Q: What does vdW-DF3-opt1 give for Hf6Al2O (space group P-3m1)?
A: The volume is 18.1 Å³/atom.

Q: What does rev-vdW-DF2 give for ordered Hf0.5Zr0.5Se1.75Te0.25 (space group Pm) (under uniaxial strain of -0.75% in the [100] direction)?
A: The volume is 25.6 Å³/atom.

Task: estimate the optB88-vdW result for alpha-MoB2 (space group P6/mmm) (+3% biaxial strain in the (11-20) plane, other dimensions held).
Answer: density of states within about 0.2 eV of the Fermi level 0.583 states/eV per atom, mean Fermi velocity 5.614 10⁵ m/s, energy relative to the unstrained cell 32.47 meV/atom and mean in-plane stress, positive in tension 18.07 GPa

Task: estimate the BEEF-vdW result for ordered WMn2Ge0.5Si0.5 (space group P4/mmm).
Answer: density of states within about 0.2 eV of the Fermi level 0.441 states/eV per atom

Task: estimate the HSE06 result for YScNb3C4 (space group Cm).
Answer: volume 13.4 Å³/atom

Q: What does TASK give for RuTi2NbN4 (space group R3m)?
A: The density of states within about 0.2 eV of the Fermi level is 0.301 states/eV per atom.

Task: estimate the HSE06 result for Na2Cd2GeSn (space group P-6m2) (on the lattice of Na2Zn2GeSn).
Answer: density of states within about 0.2 eV of the Fermi level 0.240 states/eV per atom

In the lab, unstrained AgInO2 (3-layer polytype, R-3m) shows a smallest direct gap of 3.0 eV (powder, diffuse reflectance).
Task: estimate the HSE06 result for delafossite AgInO2 (space group R-3m) (-1% biaxial strain in the (11-20) plane).
Answer: computed smallest direct gap 2.622 eV, energy relative to the unstrained cell 2.646 meV/atom and mean in-plane stress, positive in tension -2.706 GPa

Q: What does r2SCAN give for YScOS2 (space group P4/nmm) (remark: doubtful: the gap is so narrow that the bands may be inverted)?
A: The mean electron effective mass is 0.45 m_e.

Task: estimate the BEEF-vdW result for ordered TiFeRhGa0.5Al0.5 (space group P-4m2) (shear strain of +6.75% between the [100] and [001] directions).
Answer: energy relative to the unstrained cell 21.33 meV/atom and shear stress 7.587 GPa

Task: estimate the HSE06 result for AgAuCu2In8 (space group I4/mmm).
Answer: volume 22.6 Å³/atom

Q: What does LDA give for Ti3Sn (space group Pm-3m) (ε_biax = +1.2% in the (110) plane)?
A: The computed band gap is 0.00 eV.

Q: What does HSE06 give for CrB (space group Cmcm) (+4.5% shear strain between [001] and [100])?
A: The density of states within about 0.2 eV of the Fermi level is 0.416 states/eV per atom, the mean Fermi velocity is 4.876 10⁵ m/s, the energy relative to the unstrained cell is 16.21 meV/atom and the shear stress is 14.33 GPa.

Task: estimate the PBEsol result for ZnZrF6 (space group R-3).
Answer: volume 16.1 Å³/atom

As measured, AlH3 (R-3c) at ambient pressure has an optical gap of 3.72 eV (powder, UV-vis diffuse reflectance absorption edge).
Q: What does GW (G₀W₀@PBEsol) give for α-alane (aluminum trihydride) (pressurized to 15 GPa)?
A: The computed band gap is 4.44 eV.

Q: What does PBEsol give for FeF3 (space group Pm-3m) (spins up-up-down-down) (remark: doubtful)?
A: The density of states within about 0.4 eV of the Fermi level is 0.298 states/eV per atom.

Task: estimate the PBEsol result for Fe3InCd2 (space group P4/mmm).
Answer: formation energy 0.34 eV/atom

Task: estimate the PET-OMat-S (machine-learned potential) result for MgAgZn2Te4 (space group Ama2) (in the unit cell of MgAgZn2Se4).
Answer: shear modulus (Hill average) 15.23 GPa, Young's modulus (Hill average) 42.10 GPa, Poisson's ratio (Hill average) 0.382, longitudinal speed of sound in a polycrystal 3.540 km/s, transverse speed of sound in a polycrystal 1.548 km/s and elastic Debye temperature 177.4 K

Q: What does DD-r2SCANH give for Li2Ba2AsBi (space group P-6m2)?
A: The computed band gap is 1.39 eV.

Q: What does r2SCAN give for Ba2La2O5 (space group P21/c) (+0.75% biaxial strain in the (001) plane) (remark: doubtful)?
A: The mean electron effective mass is 1.93 m_e.

Q: What does PBEsol give for YInPb2O7 (space group Imma) (remark: doubtful: the gap is so narrow that the bands may be inverted)?
A: The hole mass (harmonic mean over directions) is 0.972 m_e.

Task: estimate the PBEsol result for HoCo3B2 (space group P6/mmm) (remark: doubtful).
Answer: density of states within about 0.2 eV of the Fermi level 1.380 states/eV per atom and spin polarisation near the Fermi level -64.73 %

Task: estimate the PBEsol result for Ag7Pb3 (space group C2/m).
Answer: volume 20.0 Å³/atom

Task: estimate the PET-MAD-S 1.6 (machine-learned potential) result for Pd3Sn (space group Fm-3m).
Answer: formation energy -0.46 eV/atom

Q: What does r2SCAN-L give for Sn2Cd3SeTe4 (space group I4mm)?
A: The density of states within about 0.2 eV of the Fermi level is 0.178 states/eV per atom.

Task: estimate the HSE06+D3(BJ) result for C18H18Br2N2O2 (space group P-1) (pressurized to 1 GPa).
Answer: computed smallest direct gap 4.400 eV and hole mass (harmonic mean over directions) 2.877 m_e

Q: What does r2SCAN give for zinc-blende aluminium nitride (shear strain of +3% between the [110] and [001] directions) (remark: doubtful)?
A: The mean electron effective mass is 0.37 m_e.

Task: estimate the GFN1-xTB (tight binding) result for ordered GaP0.6As0.4 (space group C2).
Answer: volume 23.0 Å³/atom

Q: What does HSE06 give for TaAsTe (space group P4/nmm) (in the unit cell of TaAsSe)?
A: The density of states within about 0.2 eV of the Fermi level is 0.501 states/eV per atom.

Task: estimate the SevenNet-0 (machine-learned potential) result for Cd2Ti2SnO8 (space group C2/m).
Answer: volume 13.1 Å³/atom

Q: What does r2SCAN give for ordered NbMo2.5W2.5 (space group P2/c) (ε_biax = +0.5% in the (001) plane)?
A: The longest distance from Mo to its first shell of neighbours is 2.777 Å and the strain normal to the (001) plane is -0.344 %.

Q: What does PBEsol give for In2Al2NAs3 (space group Amm2) (shear strain of +4.5% between the [100] and [001] directions) (remark: doubtful: the average over energy may be far from the value at the Fermi level itself, and can even change the other way)?
A: The density of states within about 0.2 eV of the Fermi level is 0.132 states/eV per atom.